Simulation summary

Zn$_3$SSe$_2$ (Cc)
functional: DFT-HSE06
mean nearest-neighbour (NN) distance of selenium for a coordination number of 4: 2.462 Å

tetragonal LaNbO$_4$, Rh on the Nb site (Rh$_{Nb}$), 1 out of 8
functional: DFT-PBEsol
calculated largest eigenvalue gap in the neighborhood of the Fermi level: 1.469 eV
calculated energy gap between occupied and unoccupied states: 0.981 eV
experimental value: LaNbO4 (C2/c): optical gap 4.35 eV (from a fit that allows for excitons, at an unstated temperature, by diffuse reflectance, on a powder)